Simulation summary

| formula | space group | system | functional | remark | result | observed |
|---|---|---|---|---|---|---|
| ordered Cd0.25Hg0.25Zn0.5Te | #82 | +0.75% uniaxial strain parallel to [110] | PET-OMat-S (machine-learned potential) | - | E_strained − E_unstrained 0.303 meV/atom; σ (uniaxial, tension positive) 0.374 GPa | - |
| LiAgCl2 | #156 | - | DFT (PBE) | - | shear modulus (VRH average) 5.64 GPa; modulus of elasticity (Hill average) 15.69 GPa; c11 28.30 GPa; c12 18.97 GPa; c13 21.21 GPa | - |
| InGa2AlS6 | R3 | - | PET-MAD-S 1.6 (machine-learned potential) | - | average volume per atom 19 A^3/atom | - |
| W3Nb3PtAg | #47 | - | r2SCAN+SOC | - | density of states within about 0.2 eV of the Fermi energy 0.908 states/eV per atom | - |
| ordered Ga0.5Al0.5N | #156 | - | HSE06@PBE | - | calculated smallest valence-to-conduction band gap at the same k-point 4.207 eV | - |
| cubic HfO2 | Fm-3m | - | DFT (PBE) | - | average volume per atom 11 A^3/atom | volume = 11.15 Å³/atom (diffraction) |
| AgInI2 | - | nanosheet | DFT (PBE) | - | a-axis length 4.593 Å; b-axis lattice constant 9.317 Å; average distance from each atom to its closest neighbor 2.953 Å; height difference Δz between the highest and lowest atoms 5.423 Å; minimum first-shell distance around Ag 2.864 Å; distance from silver to the furthest atom in its first coordination sphere 3.107 Å | - |
| ordered Ta0.5Nb0.5C | #74 | - | DFT (PBE) | - | average volume per atom 11 A^3/atom | - |
| BaIn4Ge3 | #123 | keeping the BaIn4Si3 lattice | DFT (PBE) | - | density of states within about 0.2 eV of the Fermi energy 0.557 states/eV per atom | - |
| WTiRu2O8 | #10 | - | DFT (PBEsol) | - | a-axis length 4.748 Å; b-axis lattice constant 2.828 Å; c lattice constant 9.464 Å; density 7.340 g/cm³; average distance from each atom to its closest neighbor 1.940 Å; angle β between the conventional lattice vectors a and c 90.54 deg | - |
| CaCr2As2O10 | #70 | - | PBE+U | - | average volume per atom 12 A^3/atom | - |
| ordered Cd2P3I0.5Cl0.5 | #5 | - | DFT (PBE) | - | electron effective mass m* 0.32 m_0 | - |
| NbRh3 | #221 | - | DFT (PBE) | - | density of states within about 0.2 eV of the Fermi energy 0.591 states/eV per atom; Fermi velocity averaged over the Fermi surface 5.092 10⁵ m/s | - |
| ordered Hf0.25Zr0.25Ti0.5O2 | #12 | - | DFT (PBEsol) | - | average volume per atom 11 A^3/atom | - |
| SnSiC2 | P3m1 | - | DFT-LDA | - | average volume per atom 13 A^3/atom | - |
| SbAsSeTe2 | - | nanosheet, keeping the SbScSeTe2 lattice | hybrid DFT (HSE06) | - | calculated energy band gap 1.0 eV | - |
| BaPbPI | #25 | - | DFT (PBE) | - | lowest optical-branch frequency at the BZ center (negative for an imaginary mode) -27.23 cm^-1 | - |
| Ba2TiSnO6 | P4/mmm | +1.5% uniaxial strain along [100] | rigid-ion Morse (force field) | - | E_strained − E_unstrained 1.595 meV/atom; σ (uniaxial, tension positive) 2.498 GPa | - |
| ordered AlAs0.5Sb0.5 | #160 | - | PET-MAD-S 1.6 (machine-learned potential) | - | bulk modulus K 58 GPa | - |
| Sr2ScNbO6 | #25 | - | DFT (PBE) | doubtful: it includes the strain energy of another functional's geometry | enthalpy of formation -3.0 eV per atom | - |
| AgSbF2Br2 | #99 | (001) plane strained biaxially by +0.5% | DFT-LDA | doubtful: it relaxed to a cell whose proportions differ from the given one's by over 8% | density of states within about 0.2 eV of the Fermi energy 0.094 states/eV per atom; E_strained − E_unstrained 0.244 meV/atom; ⟨σ∥⟩ (tension positive) 0.360 GPa | - |
| Nb6WC2P5 | P3m1 | - | DFT (PBEsol) | - | average volume per atom 14 A^3/atom | - |
| W3Mo5N8 | Pmm2 | Pmm2 order with 31% unlike pairs | DFT (r2SCAN) | - | density 11.81 g/cm³; average distance from each atom to its closest neighbor 2.148 Å; a-axis length 2.845 Å; b-axis lattice constant 11.46 Å; c lattice constant 4.933 Å | - |
| Cd2ZnTe3 | #8 | Imm2 atomic arrangement | PET-MAD-S 1.6+D3(BJ) (machine-learned potential) | - | average volume per atom 32 A^3/atom | - |
| ordered LiTa0.5Nb0.5O3 | #146 | - | DFT (PBE) | - | average volume per atom 11 A^3/atom | - |
| Pb2TiSnO6 | #123 | - | mBJ | doubtful | electron effective mass m* 0.95 m_0 | - |
| GeBiSbTe4 | - | nanosheet, isotropic in-plane strain of +1% | WC | doubtful | VBM depth below vacuum 4.7 eV | - |
| Fe3Co4PtPd4 | #25 | - | vdW-DF2 | - | net spin moment 1.4 μ_B/atom | - |
| GeSb2Se4 | - | nanosheet, isotropic in-plane strain of -0.8% | HSE06@PBE | doubtful | EA 4.4 eV | - |
| S | #154 | - | hybrid DFT (HSE06) | - | calculated energy band gap 2.9 eV | S (Fddd): band gap = 2.65 eV (298 K) |
| HfTi2Nb3C5N | Cm | - | CHGNet 0.3.0 (machine-learned potential) | - | average volume per atom 11 A^3/atom | - |
| FeNbSe4 | #8 | (100) plane strained biaxially by -1% | PBE+D3(BJ) | - | average volume per atom 19 A^3/atom | - |